Calculated properties

Crystal  Space group  System  Method  Remark  Result  measured
WO3  P4/nmm  -  optB86b-vdW  -  volume 14 Å³ per atom  volume = 13.83 Å³/atom (diffraction)
Sc2GeCl2  R-3m  on the lattice of Y2GeCl2  HSE06+D3(BJ)  -  calculated band gap 0.9 eV  -
NiAgCu2Al6  P3m1  -  LDA  -  calculated band gap 0.0 eV  -
ScHfPt4Si2  Amm2  -  vdW-DF3-opt2  -  volume 16 Å³ per atom  -
MnNi5Cu2  I4/mmm  -  r²SCAN-L  -  density of states within about 0.2 eV of the Fermi level 0.703 states/eV per atom; spin polarisation near the Fermi level -29.96 %; largest spin moment on one atom 3.340 μB  -
Be5Fe  F-43m  ferromagnetic configuration  r²SCAN  -  density of states within about 0.4 eV of the Fermi level 0.421 states/eV per atom; spin polarisation near the Fermi level -68.57 %; largest spin moment on one atom 1.860 μB  -
Ti5Mo4Ru  P4/mmm  -  MACE-MPA-0 (machine-learned potential)  -  bulk modulus 144 GPa  -
Sn3O4  P21/c  -  r²SCAN+rVV10  -  volume 16 Å³ per atom  -
ZnCdHg3S2Te3  Pm  under biaxial strain of +1% in the (001) plane  r²SCANh  -  calculated band gap 0.2 eV  -
Ba5SrTi4O14  Amm2  uniaxial strain ε = +0.5% along [001]  r²SCAN  -  lattice constant a 5.641 Å; lattice constant b 5.641 Å; lattice constant c 21.28 Å; density 5.837 g/cm³; mean distance to the nearest neighbour 2.167 Å; shortest distance from Sr to its first shell of neighbours 2.639 Å  -
BaC2  C2/m  -  DD-PBE0  -  calculated band gap 4.3 eV  -
Ge8S3Se4Te  P4/mmm  -  TM  doubtful: it includes the strain energy of another functional's geometry  energy of formation -0.2 eV per atom  -